Relaxed structures from a DFT study of interstitial Cr in GeSe2 (I-42d)

They can include metastable forms and reference structures, such as a clean host or a free molecule. Learned potentials proposed many of the starting structures, and made any amorphous part.

A periodic cell (CrGe16Se32, charge -1, net moment 5 μB), relaxed in HSE06:
49
Lattice="-11.5864 0 0 0 -11.5864 0 -5.7932 -5.7932 9.6418" pbc="T T T"
Ge -5.83 -0.014 0.008
Ge -11.512 -11.401 0.568
Se -9.758 -9.546 1.07
Se -7.289 -7.389 1.086
Se -4.387 -10.203 1.235
Se -1.348 -7.163 1.216
Se -10.238 -4.291 1.185
Se -7.222 -1.526 1.168
Se -1.794 -1.694 1.308
Se -4.401 -4.502 1.38
Ge -5.819 -8.712 2.394
Ge -11.332 -8.512 2.375
Ge -11.833 -3.004 2.403
Ge -5.827 -2.915 2.469
Se -12.864 -10.063 3.384
Se -10.276 -13.117 3.49
Se -4.292 -7.292 3.506
Se -7.338 -4.376 3.532
Se -7.214 -10.061 3.734
Se -4.421 -13.132 3.758
Se -13.028 -4.466 3.83
Se -10.159 -7.102 3.868
Ge -14.356 -8.71 4.66
Ge -8.793 -2.916 4.713
Ge -8.644 -8.576 4.891
Ge -14.512 -2.99 4.907
Se -7.321 -13.036 5.821
Se -4.21 -10.131 5.867
Se -13.039 -13.057 5.983
Se -10.104 -10.069 6.04
Se -13.112 -7.259 6.017
Se -10.104 -4.341 6.056
Se -4.385 -4.349 6.148
Se -7.189 -7.215 6.153
Ge -8.705 -11.635 7.117
Ge -14.425 -11.555 7.152
Ge -14.603 -5.891 7.324
Ge -8.553 -5.643 7.297
Se -7.05 -10.236 8.109
Se -10.243 -7.126 8.207
Se -15.871 -12.979 8.336
Se -13.042 -16.018 8.383
Se -12.982 -10.167 8.421
Se -10.04 -13.02 8.484
Se -7.2 -15.891 8.581
Se -15.983 -7.123 8.689
Cr -8.86 -8.951 9.363
Ge -11.614 -11.667 9.641
Ge -17.316 -11.595 9.591

A periodic cell (CrGe16Se32, charge +4, net moment 2 μB), relaxed in HSE06:
49
Lattice="-11.5864 0 0 0 -11.5864 0 -5.7932 -5.7932 9.6418" pbc="T T T"
Ge -5.981 -11.357 0.06
Ge -11.369 -5.999 0.288
Se -4.193 -4.199 0.863
Se -1.689 -1.727 0.868
Se -7.228 -1.451 1.109
Se -4.422 -10.118 1.29
Se -7.148 -7.112 1.261
Se -10.411 -10.379 1.354
Se -1.385 -7.265 1.423
Se -9.889 -4.518 1.381
Ge -5.575 -2.714 2.192
Ge -5.835 -8.643 2.497
Ge -11.633 -8.797 2.632
Ge -11.104 -3.676 3.179
Se -3.952 -12.968 3.313
Se -6.97 -4.164 3.436
Se -10.188 -13.111 3.497
Se -13.224 -4.513 3.506
Se -7.294 -10.129 3.674
Se -13.083 -10.165 3.846
Se -10.147 -7.336 3.809
Se -4.447 -7.265 3.786
Ge -8.376 -14.225 4.57
Ge -14.419 -2.911 4.819
Ge -8.671 -8.735 4.959
Ge -3.024 -8.736 4.966
Se -9.928 -4.098 5.634
Se -7.032 -12.905 5.936
Se -12.995 -13.078 6.031
Se -4.399 -10.337 6.039
Se -4.403 -4.246 5.964
Se -13.237 -7.291 6.218
Se -9.94 -9.982 6.6
Se -7.368 -7.471 6.576
Ge -8.727 -5.569 7.109
Ge -8.527 -11.769 7.347
Ge -14.499 -11.71 7.254
Ge -14.636 -5.7 7.276
Se -10.483 -6.86 8.074
Se -7.353 -15.73 8.349
Se -13.184 -15.793 8.426
Se -6.919 -10.369 8.433
Se -13.04 -10.236 8.4
Se -15.913 -13.175 8.503
Se -16.092 -7.122 8.504
Se -9.967 -13.168 8.554
Cr -8.742 -8.604 8.599
Ge -11.514 -11.641 9.523
Ge -6.114 -17.331 9.586

A periodic cell (CrGe16Se32, charge +3, net moment 3 μB), relaxed in DD-RSH-CAM:
49
Lattice="-11.5864 0 0 0 -11.5864 0 -5.7932 -5.7932 9.6418" pbc="T T T"
Ge -5.962 -11.39 0.149
Ge -11.421 -5.994 0.174
Se -4.217 -4.236 0.937
Se -1.572 -1.554 0.961
Se -7.238 -1.488 1.139
Se -10.138 -4.31 1.157
Se -10.243 -10.229 1.32
Se -7.144 -7.16 1.282
Se -4.419 -10.149 1.39
Se -1.38 -7.252 1.4
Ge -11.687 -2.976 2.317
Ge -5.682 -2.815 2.295
Ge -11.576 -8.744 2.59
Ge -5.8 -8.624 2.554
Se -10.217 -13.051 3.406
Se -7.147 -4.322 3.388
Se -4.29 -13.019 3.572
Se -13.101 -4.368 3.564
Se -12.988 -10.143 3.819
Se -7.251 -10.079 3.766
Se -10.117 -7.271 3.783
Se -4.354 -7.247 3.774
Ge -8.669 -2.887 4.503
Ge -2.901 -2.902 4.803
Ge -14.495 -8.705 4.951
Ge -8.679 -8.675 4.979
Se -7.293 -13.012 5.741
Se -10.048 -4.334 5.749
Se -13.047 -13.071 6.01
Se -4.347 -4.32 6.003
Se -4.33 -10.202 6.095
Se -13.091 -7.23 6.131
Se -9.987 -9.919 6.613
Se -7.367 -7.457 6.62
Ge -8.69 -11.869 7.207
Ge -8.668 -5.506 7.21
Ge -14.484 -11.676 7.251
Ge -14.502 -5.709 7.254
Se -10.363 -6.846 8.231
Se -7.006 -10.535 8.256
Se -13.086 -15.805 8.45
Se -13.022 -10.235 8.433
Se -7.253 -15.751 8.481
Se -15.866 -13.164 8.49
Se -10.113 -13.205 8.479
Se -15.943 -7.136 8.473
Cr -8.685 -8.689 8.614
Ge -5.858 -17.307 9.59
Ge -11.528 -11.649 9.563

A periodic cell (CrGe16Se32, charge +2, net moment 4 μB), relaxed in DD-RSH-CAM:
49
Lattice="-11.5864 0 0 0 -11.5864 0 -5.7932 -5.7932 9.6418" pbc="T T T"
Ge -5.966 -11.424 0.123
Ge -11.477 -5.962 0.106
Se -4.263 -4.31 1.038
Se -10.167 -4.311 1.131
Se -7.169 -7.189 1.225
Se -7.251 -1.496 1.167
Se -1.481 -1.416 1.183
Se -10.202 -10.147 1.266
Se -4.42 -10.144 1.32
Se -1.409 -7.261 1.316
Ge -5.72 -2.861 2.318
Ge -11.629 -2.94 2.367
Ge -11.592 -8.721 2.527
Ge -5.805 -8.631 2.498
Se -7.174 -4.36 3.421
Se -10.146 -13.071 3.479
Se -4.309 -13.048 3.562
Se -13.058 -4.351 3.582
Se -13.057 -10.114 3.713
Se -7.23 -10.084 3.703
Se -10.135 -7.29 3.739
Se -4.376 -7.228 3.712
Ge -8.638 -2.922 4.59
Ge -2.901 -2.908 4.796
Ge -8.752 -8.773 4.92
Ge -14.516 -8.675 4.889
Se -10.066 -4.352 5.795
Se -7.237 -13.115 5.855
Se -13.064 -13.057 5.995
Se -4.349 -4.331 5.988
Se -10.159 -10.246 6.126
Se -4.334 -10.171 6.056
Se -13.103 -7.223 6.086
Se -7.441 -7.526 6.538
Ge -8.721 -11.83 7.122
Ge -14.486 -11.633 7.224
Ge -14.523 -5.736 7.243
Ge -8.706 -5.609 7.206
Se -7.049 -10.499 8.215
Se -10.424 -6.914 8.237
Se -13.005 -10.212 8.401
Se -13.139 -15.838 8.47
Se -7.272 -15.841 8.466
Se -10.105 -13.17 8.459
Se -15.85 -13.116 8.475
Se -15.968 -7.158 8.456
Cr -8.66 -8.642 8.835
Ge -11.54 -11.645 9.548
Ge -5.823 -17.312 9.629

A periodic cell (CrGe16Se32, charge +1, net moment 5 μB), relaxed in DD-RSH-CAM:
49
Lattice="-11.5864 0 0 0 -11.5864 0 -5.7932 -5.7932 9.6418" pbc="T T T"
Se -4.37 -10.179 1.176
Se -10.179 -10.106 1.151
Se -7.223 -7.303 1.151
Se -1.451 -7.225 1.16
Se -10.195 -4.302 1.172
Se -7.203 -1.514 1.171
Se -4.411 -4.518 1.397
Se -1.41 -1.31 1.381
Ge -11.605 -8.67 2.368
Ge -5.801 -8.731 2.382
Ge -11.593 -2.91 2.457
Ge -5.805 -2.899 2.464
Se -10.125 -13.065 3.605
Se -4.33 -13.071 3.631
Se -7.263 -10.151 3.569
Se -13.031 -10.085 3.594
Se -10.145 -7.26 3.566
Se -4.374 -7.304 3.598
Se -13.052 -4.333 3.63
Se -7.26 -4.339 3.618
Ge -8.702 -8.703 4.745
Ge -2.909 -8.697 4.804
Ge -8.703 -2.912 4.808
Ge -14.485 -14.494 4.862
Se -13.038 -13.057 6.042
Se -7.266 -13.074 6.003
Se -4.3 -10.173 6
Se -10.127 -10.135 5.976
Se -7.281 -7.272 5.98
Se -13.096 -7.241 6.011
Se -10.143 -4.35 5.989
Se -4.355 -4.351 6.027
Ge -8.701 -11.6 7.142
Ge -8.703 -5.803 7.144
Ge -14.455 -11.588 7.224
Ge -14.525 -5.811 7.221
Se -7.087 -10.206 8.212
Se -10.311 -7.199 8.221
Se -13.094 -15.973 8.447
Se -7.305 -15.995 8.43
Se -10.087 -12.986 8.442
Se -13.01 -10.153 8.43
Se -15.97 -7.24 8.43
Se -15.881 -13.013 8.453
Ge -17.355 -11.61 9.633
Ge -11.61 -11.622 9.617
Cr -8.7 -8.713 9.615
Ge -11.629 -5.791 9.635
Ge -5.796 -5.777 9.612

A periodic cell (CrGe16Se32, net moment 4 μB), relaxed in DD-RSH-CAM:
49
Lattice="-11.5864 0 0 0 -11.5864 0 -5.7932 -5.7932 9.6418" pbc="T T T"
Ge -11.423 -5.977 0.041
Ge -5.823 -5.905 0.03
Ge -5.907 -11.478 0.076
Ge -11.558 -11.383 0.547
Se -1.87 -1.859 0.996
Se -7.227 -1.515 1.138
Se -9.792 -9.623 1.16
Se -7.286 -7.369 1.177
Se -4.343 -4.412 1.18
Se -10.213 -4.335 1.156
Se -1.301 -7.226 1.342
Se -4.435 -10.186 1.354
Ge -11.895 -3.063 2.245
Ge -5.77 -2.895 2.376
Ge -5.831 -8.668 2.51
Ge -11.329 -8.6 2.515
Se -10.362 -13.115 3.294
Se -7.296 -4.355 3.428
Se -12.859 -10.101 3.563
Se -4.276 -7.268 3.586
Se -4.391 -13.118 3.696
Se -13.056 -4.469 3.748
Se -7.224 -10.025 3.861
Se -10.17 -7.134 3.974
Ge -8.846 -2.906 4.507
Ge -14.375 -8.709 4.763
Ge -2.923 -2.991 4.859
Ge -8.606 -8.517 5.025
Se -7.41 -13.005 5.64
Se -4.239 -10.152 5.93
Se -10.085 -4.301 5.935
Se -13.049 -13.066 5.952
Se -13.101 -7.248 6.074
Se -4.371 -4.347 6.109
Se -7.169 -7.17 6.314
Se -9.978 -9.903 6.511
Ge -8.71 -11.824 7.168
Ge -14.446 -11.614 7.165
Ge -14.59 -5.844 7.331
Ge -8.521 -5.46 7.28
Se -6.95 -10.518 8.119
Se -10.274 -6.872 8.207
Se -13.077 -15.918 8.395
Se -15.819 -13.114 8.356
Se -13.008 -10.239 8.443
Se -10.09 -13.141 8.528
Se -7.184 -15.733 8.585
Se -16 -7.059 8.681
Cr -8.81 -8.899 8.764

A periodic cell (CrGe16Se32, charge -1, net moment 3 μB), relaxed in DD-RSH-CAM:
49
Lattice="-11.5864 0 0 0 -11.5864 0 -5.7932 -5.7932 9.6418" pbc="T T T"
Ge -5.803 -6 0.05
Ge -5.875 -11.447 0.154
Ge -11.576 -11.357 0.588
Se -10.243 -4.376 1.038
Se -1.839 -1.913 0.973
Se -4.334 -4.433 1.135
Se -9.809 -9.609 1.186
Se -7.206 -1.514 1.152
Se -7.311 -7.361 1.266
Se -1.339 -7.218 1.292
Se -4.44 -10.182 1.502
Ge -11.857 -3.106 2.213
Ge -5.74 -2.936 2.347
Ge -11.335 -8.512 2.498
Ge -5.868 -8.655 2.601
Se -10.313 -13.182 3.272
Se -7.306 -4.431 3.274
Se -12.837 -10.023 3.59
Se -4.336 -13.176 3.67
Se -4.299 -7.246 3.665
Se -13.006 -4.51 3.74
Se -10.167 -7.001 3.886
Se -7.294 -9.957 3.963
Ge -8.739 -2.959 4.463
Ge -14.37 -8.675 4.815
Ge -14.449 -3.02 4.844
Ge -8.698 -8.403 5.067
Se -7.25 -13.16 5.564
Se -13.017 -13.063 5.933
Se -4.227 -10.152 5.949
Se -10.055 -4.251 5.934
Se -13.074 -7.247 6.143
Se -4.315 -4.352 6.118
Se -7.182 -7.082 6.3
Se -10.073 -9.671 6.534
Ge -8.909 -11.982 6.939
Ge -14.445 -11.646 7.162
Ge -8.518 -5.403 7.306
Ge -14.548 -5.82 7.39
Se -7.097 -10.622 7.964
Se -15.858 -13.127 8.32
Se -10.251 -6.809 8.265
Se -13.037 -15.891 8.451
Se -12.992 -10.316 8.462
Se -7.189 -15.688 8.632
Se -10.093 -13.267 8.697
Cr -8.803 -8.904 8.701
Se -15.995 -7.018 8.713
Ge -5.742 -11.75 9.55

A periodic cell (CrGe16Se32, charge -2, net moment 4 μB), relaxed in DD-RSH-CAM:
49
Lattice="-11.5864 0 0 0 -11.5864 0 -5.7932 -5.7932 9.6418" pbc="T T T"
Ge -5.832 -5.809 0.05
Ge -11.36 -5.555 0.512
Cr -1.722 -3.734 0.872
Se -10.343 -10.357 1.16
Se -4.369 -10.172 1.192
Se -7.231 -7.293 1.228
Se -1.326 -7.346 1.214
Se -7.138 -1.482 1.186
Se -1.905 -1.116 1.173
Se -4.415 -4.449 1.414
Se -9.534 -4.906 1.93
Ge -10.821 -2.899 1.889
Ge -11.745 -8.94 2.409
Ge -5.812 -8.755 2.412
Ge -5.706 -2.783 2.522
Se -12.822 -4.134 3.412
Se -9.874 -12.979 3.542
Se -7.282 -10.192 3.56
Se -10.33 -7.511 3.612
Se -4.202 -12.978 3.659
Se -13.232 -10.285 3.674
Se -4.394 -7.339 3.653
Se -6.992 -4.164 3.897
Ge -14.325 -2.93 4.741
Ge -8.793 -8.814 4.767
Ge -8.611 -14.329 4.909
Ge -2.959 -8.766 4.874
Se -7.426 -7.121 5.707
Se -10.258 -10.321 5.798
Se -10.156 -4.234 5.914
Se -4.251 -4.308 5.992
Se -13.028 -13.084 6.115
Se -4.346 -10.183 6.144
Se -13.131 -7.286 6.063
Se -7.281 -12.956 6.296
Ge -8.775 -5.741 7.073
Ge -14.513 -11.673 7.321
Ge -8.782 -11.411 7.281
Ge -14.579 -5.85 7.257
Se -7.586 -9.629 8.042
Se -7.197 -15.947 8.124
Se -10.241 -7.188 8.238
Se -13.002 -10.193 8.417
Se -16.061 -7.274 8.438
Se -13.155 -16.007 8.499
Se -16.036 -12.883 8.585
Se -10.052 -12.933 8.587
Ge -6.089 -5.885 9.56
Ge -11.574 -5.792 9.58

A periodic cell (CrGe16Se32, charge -3, net moment 3 μB), relaxed in DD-RSH-CAM:
49
Lattice="-11.5864 0 0 0 -11.5864 0 -5.7932 -5.7932 9.6418" pbc="T T T"
Ge -5.878 -6.217 0.119
Ge -11.199 -5.698 0.055
Se -4.307 -3.993 0.716
Se -10.262 -10.106 1.097
Se -1.262 -7.11 1.091
Se -7.182 -1.416 1.141
Cr -1.887 -3.398 1.192
Se -7.522 -7.592 1.3
Se -4.441 -10.186 1.391
Se -1.842 -0.834 1.359
Se -9.624 -4.845 1.593
Ge -11.143 -3.115 2.092
Ge -5.618 -2.811 2.252
Ge -11.611 -8.662 2.382
Ge -5.977 -8.793 2.538
Se -10.042 -13.117 3.458
Se -7.004 -4.233 3.521
Se -13.171 -9.99 3.552
Se -4.493 -7.247 3.599
Se -13.09 -4.399 3.569
Se -4.312 -13.042 3.654
Se -10.18 -7.411 3.776
Se -7.248 -10.241 3.887
Ge -8.512 -14.374 4.736
Ge -2.961 -8.582 4.823
Ge -2.87 -2.971 4.777
Ge -8.847 -8.908 5.027
Se -10.01 -4.351 5.698
Se -13.018 -13.05 5.863
Se -4.281 -10.2 5.922
Se -7.371 -7.341 6.063
Se -13.164 -7.223 6.149
Se -4.334 -4.287 6.109
Se -7.356 -12.985 6.168
Se -10.232 -10.328 6.184
Ge -14.394 -11.62 7.138
Ge -8.699 -5.689 7.11
Ge -14.583 -5.773 7.373
Ge -8.836 -11.738 7.779
Se -7.191 -15.837 8.176
Se -10.585 -13.453 8.247
Se -15.889 -13.033 8.278
Se -10.224 -7.04 8.278
Se -13.045 -15.865 8.384
Se -12.994 -10.371 8.492
Se -16.103 -7.224 8.517
Se -6.567 -9.808 8.607
Ge -11.607 -17.266 9.622
Ge -6.046 -17.322 9.634

A periodic cell (CrGe16Se32, charge -4, net moment 4 μB), relaxed in DD-RSH-CAM:
49
Lattice="-11.5864 0 0 0 -11.5864 0 -5.7932 -5.7932 9.6418" pbc="T T T"
Ge -11.177 -5.723 0.111
Ge -6.086 -6.002 0.52
Se -4.079 -3.994 0.668
Se -10.263 -10.099 1.08
Se -1.277 -7.13 1.106
Se -7.121 -1.488 1.073
Se -7.714 -7.836 1.208
Cr -1.745 -3.291 1.175
Se -1.86 -12.362 1.306
Se -4.512 -10.204 1.382
Se -9.625 -4.908 1.697
Ge -11.02 -3.052 2.112
Ge -5.474 -2.853 2.141
Ge -11.633 -8.685 2.391
Ge -6.119 -8.846 2.502
Se -6.918 -4.264 3.367
Se -9.885 -13.094 3.47
Se -13.207 -10.022 3.531
Se -4.582 -7.285 3.536
Se -4.309 -13.043 3.635
Se -12.987 -4.326 3.571
Se -10.226 -7.468 3.837
Se -7.279 -10.321 3.942
Ge -8.359 -14.385 4.738
Ge -3.046 -8.617 4.761
Ge -14.405 -2.925 4.757
Ge -8.885 -8.983 5.061
Se -9.934 -4.333 5.643
Se -12.993 -13.043 5.925
Se -4.316 -10.276 5.856
Se -7.377 -7.399 6.041
Se -13.24 -7.214 6.035
Se -4.314 -4.256 6.043
Se -7.422 -12.966 6.292
Se -10.317 -10.325 6.265
Ge -8.671 -5.702 7.058
Ge -14.397 -11.585 7.164
Ge -14.591 -5.761 7.311
Ge -8.96 -11.702 7.908
Se -7.155 -15.843 8.107
Se -10.209 -7.036 8.213
Se -13.019 -15.881 8.294
Se -15.865 -13.031 8.311
Se -10.722 -13.232 8.537
Se -13.126 -10.263 8.522
Se -16.078 -7.212 8.499
Se -6.455 -9.818 8.627
Ge -11.608 -17.29 9.562
Ge -6.035 -17.305 9.599

A periodic cell (CrGe16Se32, charge +4), relaxed in DD-RSH-CAM:
49
Lattice="-11.5864 0 0 0 -11.5864 0 -5.7932 -5.7932 9.6418" pbc="T T T"
Ge -11.566 -5.812 0.037
Cr -2.907 -2.908 0.041
Ge -5.825 -11.547 0.096
Se -10.163 -10.161 1.204
Se -4.324 -10.139 1.222
Se -7.217 -7.275 1.172
Se -1.446 -7.273 1.159
Se -10.168 -4.316 1.2
Se -7.246 -1.508 1.182
Se -1.41 -1.334 1.34
Se -4.421 -4.447 1.357
Ge -11.578 -8.666 2.413
Ge -5.764 -8.678 2.428
Ge -11.581 -2.927 2.484
Ge -5.844 -2.856 2.513
Se -10.08 -7.231 3.545
Se -10.106 -13.04 3.589
Se -4.329 -13.026 3.637
Se -12.991 -10.094 3.642
Se -7.206 -10.126 3.606
Se -4.296 -7.239 3.596
Se -7.257 -4.355 3.64
Se -13.08 -4.337 3.617
Ge -14.449 -8.655 4.834
Ge -8.687 -8.688 4.77
Ge -8.716 -2.911 4.828
Ge -14.5 -14.476 4.88
Se -7.264 -13.086 6.041
Se -10.152 -10.137 5.954
Se -4.297 -10.149 5.97
Se -7.244 -7.281 6.022
Se -13.038 -7.203 6.037
Se -10.166 -4.37 5.998
Se -4.352 -4.391 6.02
Se -13.04 -13.061 6.065
Ge -8.74 -11.603 7.139
Ge -14.469 -11.562 7.227
Ge -8.666 -5.769 7.151
Ge -14.492 -5.801 7.261
Se -7.158 -10.182 8.29
Se -10.237 -7.181 8.325
Se -7.253 -15.923 8.395
Se -15.91 -13 8.438
Se -12.998 -10.12 8.402
Se -13.019 -15.941 8.451
Se -10.083 -13.014 8.454
Se -15.93 -7.25 8.454
Ge -11.622 -11.618 9.575
Ge -5.775 -5.754 9.573

A periodic cell (CrGe16Se32, charge +4, net moment 4 μB), relaxed in DD-RSH-CAM:
49
Lattice="-11.5864 0 0 0 -11.5864 0 -5.7932 -5.7932 9.6418" pbc="T T T"
Ge -5.86 -11.476 0.137
Ge -11.532 -5.872 0.056
Cr -2.905 -2.93 0.078
Se -10.121 -4.333 1.143
Se -7.299 -1.452 1.143
Se -10.094 -10.095 1.239
Se -7.292 -7.391 1.183
Se -4.363 -10.099 1.316
Se -1.413 -7.277 1.252
Se -4.558 -4.525 1.282
Se -1.317 -1.282 1.262
Ge -11.542 -2.925 2.394
Ge -5.916 -2.868 2.42
Ge -11.527 -8.665 2.479
Ge -5.794 -8.659 2.541
Se -13.111 -4.335 3.44
Se -4.357 -13.053 3.481
Se -10.152 -13.056 3.597
Se -9.967 -7.221 3.589
Se -4.218 -7.194 3.605
Se -7.28 -4.352 3.618
Se -12.953 -10.082 3.695
Se -7.2 -10.111 3.74
Ge -2.936 -2.898 4.71
Ge -8.756 -2.92 4.802
Ge -14.405 -8.661 4.902
Ge -8.648 -8.684 4.936
Se -10.163 -4.468 5.941
Se -4.321 -4.47 5.875
Se -13.111 -13.083 5.959
Se -7.329 -13.088 6.023
Se -4.329 -10.098 5.988
Se -12.965 -7.18 6.034
Se -10.157 -10.077 6.113
Se -7.209 -7.267 6.166
Ge -8.781 -11.653 7.199
Ge -14.549 -11.628 7.156
Ge -14.408 -5.744 7.237
Ge -8.629 -5.718 7.238
Se -7.146 -10.282 8.337
Se -12.954 -15.838 8.398
Se -7.209 -15.83 8.41
Se -15.952 -13.074 8.392
Se -13.079 -10.223 8.359
Se -15.866 -7.148 8.438
Se -10.232 -7.079 8.42
Se -10.144 -13.106 8.452
Ge -11.718 -11.714 9.53
Ge -17.292 -17.239 9.568

A periodic cell (CrGe16Se32, charge +6), relaxed in DD-RSH-CAM:
49
Lattice="-11.5864 0 0 0 -11.5864 0 -5.7932 -5.7932 9.6418" pbc="T T T"
Ge -5.681 -11.491 0.11
Se -4.725 -4.32 0.732
Se -7.403 -7.609 1.056
Se -1.216 -7.189 1.101
Se -10.155 -4.114 1.06
Se -4.265 -10.084 1.347
Se -2.098 -2.304 1.431
Se -7.215 -1.216 1.362
Se -10.069 -9.978 1.458
Cr -2.398 -4.966 1.506
Ge -5.845 -2.869 2.265
Ge -5.797 -8.708 2.482
Ge -11.647 -3.123 2.594
Ge -11.427 -8.366 2.663
Se -3.694 -13.307 3.109
Se -10.235 -13.143 3.63
Se -4.399 -7.145 3.582
Se -9.653 -6.952 3.61
Se -7.295 -10.068 3.712
Se -7.029 -4.27 3.706
Se -12.849 -9.857 3.754
Se -12.881 -4.715 3.887
Ge -2.985 -8.596 4.84
Ge -8.695 -2.935 4.801
Ge -14.271 -3.083 4.927
Ge -8.509 -8.572 5.051
Se -4.423 -10.25 5.728
Se -12.961 -12.986 5.87
Se -10.042 -4.673 5.868
Se -7.341 -13.061 6.047
Se -10.124 -9.926 6.13
Se -4.294 -4.308 6.095
Se -13.114 -7.333 6.214
Se -7.026 -7.208 6.282
Ge -14.553 -11.612 6.98
Ge -8.817 -11.594 7.204
Ge -14.367 -5.657 7.323
Ge -8.606 -5.893 7.388
Se -15.953 -13.061 8.21
Se -13.201 -10.239 8.315
Se -12.731 -15.791 8.357
Se -10.209 -13.117 8.35
Se -10.205 -7.239 8.488
Se -7.363 -10.246 8.604
Se -15.904 -6.9 8.646
Se -7.542 -15.807 8.747
Ge -17.112 -16.656 9.402
Ge -11.896 -11.825 9.431
Ge -17.16 -11.538 9.478

A periodic cell (CrGe16Se32, charge +6, net moment 4 μB), relaxed in DD-RSH-CAM with forces of up to 0.10 eV/Å left:
49
Lattice="-11.5864 0 0 0 -11.5864 0 -5.7932 -5.7932 9.6418" pbc="T T T"
Ge -5.678 -11.494 0.111
Se -4.72 -4.388 0.767
Se -7.334 -7.693 0.928
Se -1.249 -7.208 1.106
Se -10.143 -4.135 1.076
Se -7.219 -1.228 1.335
Se -4.243 -10.12 1.355
Se -10.117 -9.98 1.526
Cr -2.232 -4.835 1.467
Se -2.021 -2.151 1.476
Ge -5.844 -2.893 2.208
Ge -5.776 -8.745 2.479
Ge -11.599 -3.09 2.621
Ge -11.496 -8.373 2.707
Se -3.706 -13.303 3.106
Se -10.191 -13.112 3.64
Se -4.448 -7.141 3.591
Se -7.333 -10.072 3.676
Se -9.783 -6.976 3.716
Se -7.014 -4.284 3.664
Se -12.93 -9.857 3.789
Se -12.847 -4.682 3.909
Ge -8.634 -2.92 4.76
Ge -3.039 -8.572 4.868
Ge -14.286 -3.075 4.923
Ge -8.532 -8.59 5.05
Se -4.449 -10.249 5.754
Se -12.963 -12.997 5.879
Se -9.977 -4.637 5.852
Se -7.293 -13.066 6.034
Se -10.126 -9.983 6.103
Se -4.324 -4.301 6.065
Se -13.168 -7.307 6.266
Se -7.021 -7.248 6.274
Ge -14.57 -11.628 6.97
Ge -8.765 -11.589 7.174
Ge -8.57 -5.888 7.365
Ge -14.453 -5.655 7.36
Se -15.944 -13.094 8.217
Se -10.141 -13.116 8.325
Se -13.216 -10.264 8.308
Se -12.817 -15.783 8.432
Se -10.205 -7.207 8.457
Se -7.29 -10.244 8.551
Se -7.531 -15.761 8.691
Se -15.986 -6.896 8.688
Ge -11.847 -11.843 9.35
Ge -17.161 -16.644 9.464
Ge -17.147 -11.581 9.497

A periodic cell (CrGe16Se32, charge +4, net moment 2 μB), relaxed in DD-RSH-CAM:
49
Lattice="-11.5864 0 0 0 -11.5864 0 -5.7932 -5.7932 9.6418" pbc="T T T"
Ge -11.499 -5.767 0.02
Ge -5.724 -11.673 0.147
Cr -2.871 -3.023 0.833
Se -7.332 -7.517 1.094
Se -4.254 -10.191 1.225
Se -10.023 -10.077 1.156
Se -1.314 -7.205 1.237
Se -10.018 -4.31 1.156
Se -7.378 -1.329 1.283
Se -4.825 -4.564 1.445
Se -1.14 -1.232 1.394
Ge -5.698 -8.697 2.344
Ge -11.457 -8.65 2.403
Ge -11.419 -2.941 2.432
Ge -6.107 -2.85 2.568
Se -13.315 -4.228 3.13
Se -4.431 -13.05 3.484
Se -4.337 -7.188 3.528
Se -12.929 -10.072 3.582
Se -9.889 -7.3 3.584
Se -7.367 -4.365 3.834
Se -10.203 -13.141 3.87
Se -6.878 -10.16 3.873
Ge -2.833 -8.608 4.666
Ge -2.958 -2.862 4.696
Ge -8.582 -8.754 4.897
Ge -8.812 -14.571 5.089
Se -13.104 -12.974 5.831
Se -12.965 -7.246 5.923
Se -10.082 -10.169 6.019
Se -4.359 -9.954 5.957
Se -4.261 -4.333 5.987
Se -7.177 -7.3 6.124
Se -10.22 -4.682 6.128
Se -7.333 -13.175 6.255
Ge -14.59 -11.618 7.067
Ge -14.347 -5.757 7.107
Ge -8.727 -11.588 7.32
Ge -8.624 -5.967 7.396
Se -12.657 -16.014 8.238
Se -15.994 -13.007 8.338
Se -13.119 -10.219 8.299
Se -15.757 -7.165 8.377
Se -7.245 -15.979 8.463
Se -10.121 -13.028 8.544
Se -7.204 -10.131 8.458
Se -10.091 -7.433 8.633
Ge -17.196 -17.288 9.536
Ge -11.829 -11.744 9.52

A periodic cell (CrGe16Se32, charge +6, net moment 2 μB), relaxed in DD-RSH-CAM:
49
Lattice="-11.5864 0 0 0 -11.5864 0 -5.7932 -5.7932 9.6418" pbc="T T T"
Se -10.221 -4.089 1.038
Se -1.382 -7.096 1.058
Se -7.331 -7.364 1.191
Se -7.199 -1.343 1.192
Se -4.367 -10.107 1.261
Se -10.128 -9.856 1.322
Cr -2.149 -4.634 1.338
Se -4.62 -4.734 1.4
Se -2.038 -2.062 1.457
Ge -5.763 -2.79 2.27
Ge -5.838 -8.708 2.461
Ge -11.59 -8.408 2.591
Ge -11.595 -3.001 2.627
Se -3.664 -13.171 3.134
Se -10.176 -13.036 3.618
Se -7.369 -10.087 3.632
Se -12.975 -9.979 3.603
Se -4.424 -7.256 3.672
Se -9.934 -7.013 3.654
Se -6.981 -4.178 3.704
Se -12.897 -4.625 3.824
Ge -8.646 -14.45 4.788
Ge -2.996 -8.712 4.822
Ge -8.626 -8.606 4.948
Ge -14.301 -3.029 4.947
Se -4.364 -10.346 5.831
Se -10.027 -4.514 5.873
Se -12.913 -13.036 5.954
Se -7.309 -12.962 6.017
Se -4.312 -4.341 6.018
Se -10.191 -9.987 6.064
Se -7.124 -7.226 6.142
Se -13.13 -7.404 6.153
Ge -14.44 -11.616 7.091
Ge -8.849 -11.575 7.153
Ge -14.417 -5.766 7.242
Ge -8.639 -5.87 7.295
Se -15.86 -13.061 8.326
Se -13.003 -15.859 8.38
Se -10.118 -13.126 8.378
Se -13.043 -10.205 8.375
Se -10.208 -7.213 8.43
Se -7.35 -10.168 8.502
Se -16.052 -6.958 8.524
Se -7.55 -15.798 8.654
Ge -17.133 -16.654 9.299
Ge -11.767 -11.839 9.46
Ge -17.197 -11.554 9.453
Ge -11.562 -17.268 9.611
